Calculated properties

Within B1WC, wurtzite-stannite Ag2ZnSiS4 (+2% biaxial strain in the (001) plane) is found to have a computed band gap of 2.40 eV. Experimentally, unstrained Ag2ZnSiS4 (Pc) has an optical gap of 3.28 eV.
monoclinic CsRbK2Br4 (P2/m) was studied in DFT-r2SCAN (remark: without LO-TO splitting), where its highest zone-center phonon frequency equals 125 cm⁻¹.
Within HISS, rutile stannic oxide (+2.4% biaxial strain in the (110) plane) is found to have a computed band gap of 3.48 eV. Experiment gives unstrained SnO2 (P42/mnm) a band gap of 3.47 eV (298 K).
Within DFT-r2SCAN, trigonal Ti2TaRe3 (P3m1) is found to have a resistivity at 300 K of 15.6 μΩ cm.
tetragonal Na2HgS2 (I4/mmm) was studied in DFT-HSE06, where its lattice constant a equals 4.086 Å, its lattice constant c equals 15.80 Å, its density equals 3.911 g/cm³ and its mean distance to the nearest neighbour equals 2.551 Å.
Within r2SCAN+rVV10, orthorhombic Co2Al2SiGe (Imma) is found to have a volume of 13.6 Å³ per atom.
Within HISS, rhombohedral ScAlNAs (R3m) is found to have a volume of 17.8 Å³ per atom.
Within DFT-r2SCAN, orthorhombic PbSi7C2Ge6 (Imm2) (-0.8% uniaxial strain along [001]) is found to have a lowest optical phonon at the zone centre (negative if imaginary) of 32.14 cm⁻¹.
Within MS-PBEl, orthorhombic ordered Mg0.4Cd0.6O (Imm2) is found to have a volume of 14.8 Å³ per atom.
scheelite-type lutetium arsenate was studied in DFT-r2SCAN, where its density equals 7.756 g/cm³, its mean distance to the nearest neighbour equals 1.796 Å, its lattice constant a equals 4.935 Å, its lattice constant c equals 11.04 Å and its mean distance from the As site to its 4 nearest neighbours equals 1.699 Å.
rhombohedral Al2NP (R3m) (on the lattice of Ga2NP) was studied in r2SCAN+SOC (remark: doubtful: the gap is so narrow that the bands may be crossed or inverted), where its computed smallest direct gap equals 0.095 eV.
wurtzite indium(III) phosphide (P63mc) (-0.8% biaxial strain in the (11-20) plane) was studied in PBEsol on HSE06 bands + spin-orbit coupling, where its electron mobility at 300 K (mean over directions) equals 3524 cm²/(V s), its electron mobility at 300 K (in the strained plane, on average) equals 3582 cm²/(V s), its electron mobility at 300 K (normal to the strained plane) equals 3408 cm²/(V s), its hole mobility at 300 K (mean over directions) equals 196.7 cm²/(V s), its hole mobility at 300 K (in the strained plane, on average) equals 234.1 cm²/(V s) and its hole mobility at 300 K (normal to the strained plane) equals 122.0 cm²/(V s). Experimentally, unstrained InP (F-43m) has an electron mobility of 4600 cm²/(V s) (295 K) and a hole mobility of 150 cm²/(V s) (low-field).